DFT results

indium antimonide (InSb), thin (110)-oriented layer, approximately 9 Å thick, with As on the outermost Sb sites by HSE06@PBE => calculated smallest direct gap 1.080 eV
CuYAs2(100) surface (P4/nmm, No. 129), 7.7 Å thick film by r²SCAN (remark: doubtful: it includes the strain energy of another functional's geometry) => surface energy γ 1.2 J m⁻²
Ba2BiTaO6 (Pm), neutral O interstitial, 30-atom cell by HSE06@PBE (remark: doubtful) => calculated largest energy gap near the Fermi level 1.734 eV; vs measured: Ba2BiTaO6 (R-3): band gap 3.2 eV (film, 40 nm, optical absorption)
Ni3Cd2Sn2 (C2/m), (110) surface, 7.7 Å film by LDA => vacuum work function 4.3 eV
In3NAs2(11-20) surface (P3m1, No. 156), 4.0 Å thick film by r2SCAN+D3(BJ) => IP 5.5 eV
Mo2Se3Te (P3m1, No. 156), point defect Al_Mo (next to 6 Se), 1 in every 8 substituted by GGA-PBE (remark: doubtful) => total spin magnetic moment of the cell 0.318 Bohr magnetons, largest single-site spin moment (m_max) 0.076 Bohr magnetons
half-Heusler BiCuMg(110) surface (F-43m, No. 216), 6.7 Å thick film by GGA-PBEsol => vacuum work function 4.2 eV
boron arsenide (BAs) (P63/mmc, No. 194), two-dimensional crystal, 1-layer slab by rev-vdW-DF2 => IP 5.1 eV
wurtzite AlN (P63mc), (11-20) surface, 7.8 Å film by r2SCAN+D4 => calculated VBM–CBM gap 3.3 eV; vs measured: bulk AlN (hexagonal, P63mc): band gap 5.9 eV (293 K)
SnGeO4 (P-421m, No. 113), point defect Bi_Sn, 1 in every 4 substituted by RPBE (remark: doubtful: it includes the strain energy of another functional's geometry) => substitution energy E_sub 2.8 eV
NbTaLu2O8 (I-4m2, No. 119) by MACE-MPA-0 (machine-learned potential) => frequency of the highest optical mode at Γ in the computed cell 889.0 cm-1, mixing enthalpy with respect to I41/amd LuNbO4 and I41/amd LuTaO4 -3.757 meV atom⁻¹
lithium hydride (LiH) (Fm-3m, No. 225), neutral point defect Va_Li, supercell size: 54 atoms by HSE => calculated largest energy gap near the Fermi level 3.944 eV, calculated E_gap (HOMO-LUMO) 0.000 eV
Ga5P3AsSb (Cm, No. 8), neutral point defect Va_P (site 3 of 3), 30-atom supercell, elemental reference states by PET-OMat-S+D3(BJ) (machine-learned potential) => E_form 3.1 eV
InGa2SbAs2 (P3m1), (11-20) surface, 8.6 Å film by GGA-PBE => electron affinity (EA) 3.9 eV
Ge3Si (R-3m, No. 166), neutral point defect Va_Si, Ge-rich environment, 32 atoms per supercell by rev-vdW-DF2 (remark: doubtful: it includes the strain energy of another functional's geometry) => E_form 1.8 eV
WMo3O8 (P-6m2, No. 187) by PET-OMAD-S+D3(BJ) (machine-learned potential) => cell volume per atom 11 Å3/atom